{"compound": "hexagonal Ti2Hf", "space_group": "P-6m2", "method": "DFT-PBEsol", "remark": "doubtful", "Fermi velocity averaged over the Fermi surface [10⁵ m/s]": 2.413}
{"compound": "monoclinic Sn2SiGe5", "space_group": "Cm", "method": "DFT-PBE", "average distance from Si to its 4 nearest neighbors [Å]": 2.492, "average distance from Ge to its 4 nearest neighbors [Å]": 2.575}
{"compound": "cubic NbTa3", "space_group": "Fm-3m", "method": "DFT-PBE", "remark": "doubtful: it includes the strain energy of another functional's geometry", "ΔH_mix from the Im-3m end members Nb and Ta [meV atom⁻¹]": 1.935}
{"compound": "tetragonal Ga2V5Nb", "space_group": "P-4m2", "method": "DFT-PBEsol", "remark": "doubtful: it includes the strain energy of another functional's geometry", "E_form [eV atom⁻¹]": -0.17}
{"compound": "rhombohedral Al2LuLaO6", "space_group": "R3", "method": "PBE+D3(BJ)", "remark": "doubtful", "CBM effective mass [m0]": 5.98}
{"compound": "NiGaS2Br2", "space_group": "Pmm2", "system": "sheet, 2 layers", "method": "rVV10", "D(E) averaged from about 0.2 eV below to about 0.2 eV above EF [states/eV per atom]": 0.438, "spin polarization near the Fermi level [%]": 22.12, "largest single-site spin moment (m_max) [Bohr magnetons]": 0.102}
{"compound": "CdZnS2", "space_group": "P3m1", "system": "Te substituting for S (next to 1 Cd and 3 Zn), 1 in 18", "method": "DFT (r2SCAN)", "computed largest eigenvalue gap in the neighborhood of the Fermi level [eV]": 1.846, "computed gap between the highest occupied and lowest unoccupied levels [eV]": 1.846}
{"compound": "TiNb2N3", "space_group": "Cmcm", "system": "(010) surface, 7.6 Å film", "method": "r2SCAN+SOC", "D(E) averaged from about 0.2 eV below to about 0.2 eV above EF [states/eV per atom]": 0.442}
{"compound": "rock-salt HfN", "measured": "volume 11.53 Å³/atom (diffraction)", "method": "r2SCAN+rVV10", "volume per atom [A^3/atom]": 11.4}
{"compound": "MgCd2TeS2", "space_group": "Cc", "method": "PBE0@PBE", "computed energy gap [eV]": 2.78}
{"compound": "Cu2WS4", "system": "As substituting for S in a sheet, 6.25% As", "method": "DFT-PBEsol", "M_tot per cell [Bohr magnetons]": 1, "largest single-site spin moment (m_max) [Bohr magnetons]": 0.207}
{"compound": "CaInAlO4", "space_group": "R3m", "method": "DFT-PBEsol", "remark": "doubtful: the cell is unstable against strain in DFT", "c11 [GPa]": 200.2, "c12 [GPa]": 113.7, "c13 [GPa]": 113.3, "c33 [GPa]": 262.1, "c44 [GPa]": -21.74}
{"compound": "tetragonal ReWO6", "space_group": "P4/mmm", "system": "Ta_W center, 1 in every 4 substituted", "method": "DFT-PBE", "D(E) averaged from about 0.4 eV below to about 0.4 eV above EF [states/eV per atom]": 0.148}
{"compound": "WC-type NbN", "space_group": "P-6m2", "system": "(11-20) surface, 11.7 Å film", "method": "r2SCAN+rVV10", "D(E) averaged from about 0.2 eV below to about 0.2 eV above EF [states/eV per atom]": 0.392}
{"compound": "InI", "space_group": "Cmcm", "system": "(010) surface, 18.7 Å film", "method": "DFT (LDA)", "E_vac − E_VBM [eV]": 4.81}
{"compound": "tetragonal NiPtSi2(110) slab", "space_group": "P4mm", "system": "film thickness 6.9 Å", "method": "DFT (LDA)", "E_vac − EF [eV]": 5.24}